HSE06+D3(BJ) run on LaSO (Cmce), (110) surface plane, d_slab = 5.4 Å finished: computed energy band gap = 3.18 eV [measured: bulk LaSO (Cmce): band gap = 2.56 eV (powder, diffuse reflectance)]
PBE run on ordered Hf₀.₅Ti₀.₅Se₂ (P2₁/m) finished: volume = 22.3 Å³/atom
MS2 run on ordered Sn₀.₅Ge₀.₅Se₀.₅Te₀.₅ (R3m), (11-20) surface plane, d_slab = 4.2 Å finished: valence band maximum below the vacuum level = 5.01 eV
HSE06 run on ordered Mg₀.₅Cd₀.₅Se (R3m), (11-20) surface plane, d_slab = 8.5 Å finished: computed minimum direct band gap = 2.947 eV
PBE run on Na6PbO5 (I4mm) finished: volume = 14.3 Å³/atom [measured: volume = 13.72 Å³/atom (diffraction)]
LDA run on BiAsSb₂S₂Te₄ (Cm) finished: computed energy band gap = 0.16 eV
PBE+D3(BJ) run on GeAsSe (Pnna), 2D slab, 3L finished: me* = 0.48 mₑ
PBEsol run on PtGeO3 (Cc), (010) surface, 17.6 Å film finished: E_vac − E_CBM = 5.43 eV
PBE run on AlNbTi₂C₂ (P3m1), W_Nb defect (6-fold site), sublattice concentration 1/8 finished: substitution energy E_sub = 0.93 eV
PBE run on In₄P₃N (P-43m), neutral P_In defect, cell size N_atoms = 32 finished: N(E) within ~0.4 eV of EF = 0.065 states/eV per atom
optB88-vdW run on molysite (FeCl3) (R-3), sheet, 1 layer (remark: not the ground state) finished: largest atomic spin magnetic moment = 3.842 μ_B
PBEsol run on WSiC2 (R3m), (11-20) surface, 9.3 Å film (remark: doubtful: it includes the strain energy of another functional's geometry) finished: surface formation energy = 2.20 J m-2
PBE run on InLa₆Mg (Cm), (010) surface plane, d_slab = 7.5 Å finished: ⟨dNN⟩ = 3.373 Å, separation of the film's two opposite outermost atomic planes = 5.676 Å, shortest interatomic distance = 3.274 Å
rev-vdW-DF2 run on SnPBr (Cm) finished: me* = 0.31 mₑ
MACE-MPA-0 (machine-learned potential) run on FeMgF₄ (Cmmm), (010) surface plane, d_slab = 13.7 Å finished: surface formation energy = 0.56 J m-2
AM05 run on AgLi₃ (Fm-3m) finished: N(E) within ~0.2 eV of EF = 0.372 states/eV per atom, mean Fermi velocity ⟨vF⟩ = 7.651 10⁵ m/s
PBEsol run on LuLa₂Cs₃S₆ (C2/m) finished: density = 4.832 g/cm^3, ⟨dNN⟩ = 2.922 Å, cell parameter a = 7.230 Å, b lattice parameter = 12.52 Å, cell parameter along the c axis = 8.285 Å, β (conventional cell) = 106.9 °
PBE run on indium bismuthide (P4/nmm), (001) surface plane, d_slab = 4.9 Å finished: work function Φ = 4.39 eV
PET-OMat-S+D3(BJ) (machine-learned potential) run on In₆TeSSe₄ (Cm), 2D slab, 2L finished: cleaving energy = 0.53 J m-2
MACE-MPA-0 (machine-learned potential) run on SnNiCuAg (F-43m) finished: lowest zone-center optical phonon frequency (negative if imaginary) = 114.3 cm^-1
r²SCAN run on Au₅Rb (P6/mmm) (remark: doubtful: the k-mesh, or the interpolation on it, may be too coarse) finished: volume = 22.1 Å³/atom [measured: volume = 21.30 Å³/atom (diffraction)]
r²SCAN run on Al₂Ru (I4/mmm), (100) surface plane, d_slab = 12.5 Å finished: ⟨dNN⟩ = 2.558 Å, separation of the film's two opposite outermost atomic planes = 10.88 Å, shortest interatomic distance = 2.471 Å
PBEsol run on ZrTiO4 (Pmn21), (100) surface, 3.9 Å film finished: E_vac − E_CBM = 3.37 eV
GLLB-SC run on 1T-tin diselenide, 2D slab, 5L finished: computed minimum direct band gap = 1.439 eV [measured: bulk SnSe2 (CdI2 type (C6), P-3m1): smallest direct gap = 1.62 eV (direct transition, optical absorption)]